r²SCAN run on In (I4/mmm, #139) finished: volume per atom = 26.4 Å³ per atom [measured: volume = 25.49 Å³/atom (diffraction)]
PBE run on Cu3Au-type Pt3Zn finished: ΔHf = -0.32 eV/atom